Ba$_2$AsH in P4/nmm, no. 129; evGW0@r2SCAN; calculated E$_g$ 1.4 eV
Fe$_3$Sn in Pm-3n, no. 223; PBEsol+SOC; magnetic moment per atom 1.9 Bohr magnetons per atom; vs measured: Fe3Sn (P63/mmc): saturation moment per atom 1.7 μB (single crystal, 2 K, SQUID magnetometry)
Ti$_4$W$_5$ in I4/mmm, no. 139, ε_[100] = +2.4%, uniaxial; DFT (PBEsol); V/N 16 A^3/atom
Ta$_5$Cr$_2$ in R-3m, no. 166, -1.5% (0001) biaxial strain; optB86b-vdW; density of states N(E) averaged over approximately E$_F$ ± 0.2 eV 1.119 states/eV per atom
Au$_2$Ga$_2$S$_3$Te in C2, no. 5; MACE-MPA-0 (machine-learned potential); V/N 24 A^3/atom
D019 MoCo$_3$ in P6$_3$/mmc, no. 194, ε_[1-100] = -2%, uniaxial; DFT (PBEsol); avg. transverse strain ε$_T$ 0.554 %
CdPb4SeTe4 in Imm2; DFT (r2SCAN); G$_H$ 18.82 GPa; polycrystalline Young's modulus (Hill) 46.74 GPa; Poisson's ratio ν$_H$ in the Hill approximation 0.242; longitudinal acoustic velocity (polycrystalline average) 2.703 km s⁻¹; polycrystalline shear wave velocity 1.577 km s⁻¹
Sn$_2$NbPbO$_6$ in P4mm, no. 99; DFT (PBEsol); V/N 14 A^3/atom
HfTiO$_4$ in P-42$_1$m, no. 113, -1.6% (001) biaxial strain; MS2; V/N 11 A^3/atom
Sn5STe4 in R3m, +1% biaxial strain in the (11-20) plane; SevenNet-l3i5 (machine-learned potential); V/N 32 A^3/atom
NaInAs in C2/m, no. 12, +0.5% (001) biaxial strain; DFT (PBEsol); density of states N(E) averaged over approximately E$_F$ ± 0.2 eV 0.105 states/eV per atom; energy relative to the unstrained structure 0.159 meV atom⁻¹; mean in-plane normal stress in the tension-positive convention 0.250 GPa
KNaMnH$_6$ in I-4m2, no. 119; rMGGAC; largest local spin magnetic moment μ$_{spin}$ 3.135 μ_B
Li$_2$InGaSe$_4$ in I-42m, no. 121; GW (G0W0@r2SCAN); calculated direct gap E$_g$,dir 2.110 eV
Y$_3$InS$_6$ in Cmc2$_1$, no. 36; PET-MAD-S 1.6 (machine-learned potential); lowest ω$_{opt}$(Γ) (< 0 if imaginary) 62.41 cm⁻¹
SrRh$_2$SiGe in P4/nmm, no. 129; HISS; relative energy vs. the Cm polymorph 108.2 meV atom⁻¹
Fe$_2$Pt$_7$ in Fmmm, no. 69; DFT (r2SCAN); density of states N(E) averaged over approximately E$_F$ ± 0.2 eV 0.556 states/eV per atom; spin polarization P close to the Fermi level -18.82 %; G$_H$ 85.91 GPa; polycrystalline Young's modulus (Hill) 230.8 GPa; largest local spin magnetic moment μ$_{spin}$ 3.535 μ_B; Poisson's ratio ν$_H$ in the Hill approximation 0.343